First-principles data

formula & symmetry & system & experiment & theory & remark & result \\
\hline
CdSiAs2 & Pna21 & - & CdSiAs2 (chalcopyrite, I-42d): band gap 1.55 eV (298 K, direct) & HSE06 with spin-orbit coupling & - & computed band-gap energy 1.50 eV \\
EuTa$_7$O$_{19}$ & P$\bar{6}$c2 & - & - & DFT-r2SCAN & - & theoretical density 8.56 g/cc; decomposition energy (negative if stable) -14 meV atom⁻¹; E$_{coh}$ 7.29 eV per atom \\
rutile VO2 & P42/mnm & - & - & DFT-PBEsol & - & surface energy weighted by Wulff facet area fractions 0.51 J m-2; area fraction of the dominant facet family in the Wulff shape 80 %; degree of flatness of the equilibrium particle shape 1; elongation of the equilibrium morphology 2.59; energy of formation of a 5 nm nanocrystal -2.385 eV per atom \\
CuSn$_2$S$_4$ & P4$_3$32 & - & - & r²SCAN+rVV10 & - & theoretical density 4.82 g/cc; decomposition energy (negative if stable) 37 meV atom⁻¹; E$_{coh}$ 3.79 eV per atom \\
In$_4$Te$_3$ & Pnnm & - & - & r²SCAN+rVV10 & - & bulk elastic modulus 31 GPa \\
Sc$_5$Ni$_2$Sb & I4/mcm & - & - & DFT-r2SCAN & - & bulk elastic modulus 80 GPa \\
Ba$_2$Ca$_3$Si$_2$N$_6$ & C2/m & - & - & an estimate of Ce³⁺'s light (PBEsol ΔSCF and a learned potential's force constants, scaled to measurement) & - & estimated E$_{em}$ (Ce³⁺, 5d→4f) 1.51 eV \\
Sr$_2$Pt$_6$Si & R$\bar{3}$m & - & - & DFT-r2SCAN & - & modulus of rigidity 47 GPa; elastic modulus (E) 126 GPa \\
Lu$_6$Os$_6$Ga$_{16}$Si & R3m & He in an interstitial position & - & DFT-r2SCAN & - & E$_b$ of one added He atom -0.50 eV; excess volume of the cell with one added He atom over the pristine cell 2.9 Å3; change in the cell's net magnetic moment due to a single helium interstitial 0.00 μB \\
Ta$_3$O$_7$Br & Cmcm & - & - & DFT-r2SCAN & - & formation enthalpy -2.85 eV per atom \\
MoOsBe & Ima2 & - & - & DFT-r2SCAN & - & magnetic moment per atom 0.00 μ_B/atom \\
SrCa3Hf4O12 & R3 & - & - & DFT-r2SCAN & - & theoretical density 7.01 g/cc; decomposition energy (negative if stable) 21 meV atom⁻¹; E$_{coh}$ 7.01 eV per atom \\
PbSb2O6-type SrSb$_2$O$_6$(0001) surface & P$\bar{3}$1m & - & - & r²SCAN+rVV10 & may be polar & γ$_{surf}$ 2.32 J m-2 \\
ThMgCu & P$\bar{6}$2m & - & - & the RPA on formation and cohesion (on r²SCAN's orbitals) & - & RPA formation energy -0.12 eV per atom \\
CaYAlHfO6 & P-1 & (11-2) surface & - & DFT-r2SCAN & - & γ$_{surf}$ 1.55 J m-2 \\
Ga(SO$_4$)F & C2/c & - & - & r²SCAN+rVV10 & - & modulus of rigidity 42 GPa; elastic modulus (E) 107 GPa \\
Ca$_4$Mg$_3$Ag$_2$Cd$_3$As$_8$ & P3m1 & - & - & DFT-r2SCAN & - & bulk elastic modulus 56 GPa \\
Tl$_2$WO$_4$ & C222$_1$ & - & - & r²SCAN+rVV10 & - & modulus of rigidity 11 GPa; elastic modulus (E) 28 GPa \\
K$_2$BiInS$_4$ & P2/c & - & - & DFT-HSE06 & - & computed band-gap energy 2.70 eV \\
CdCl$_2$ & P4$_2$/mnm & - & - & an optimally tuned hybrid (PBE-based) & - & tuned fraction of short-range exact exchange 42.4 %; spatial spread of the Wannier orbital on which the hybrid functional is tuned 1.37 Å² \\
Na2HgGeO4 & No. 31 & - & - & DD-RSH-CAM with spin-orbit coupling & - & computed E$_g$^dir − E$_g$ (DD-RSH-CAM) 0.22 eV \\
Lu$_5$Pd$_4$Zr$_{10}$N$_{20}$(13$\bar{1}$) surface & C2/m & - & - & DFT-r2SCAN & - & work function φ 4.09 eV \\
LiZn2GaO4 & Pmn21 & - & - & DFT-HSE06 & - & computed E$_g$^dir 3.73 eV; computed energy gap including spin-orbit interaction 3.73 eV \\
Be(HCO$_3$)$_2$ & P4$_1$22 & - & - & r²SCAN+rVV10 & - & formation enthalpy -1.60 eV per atom \\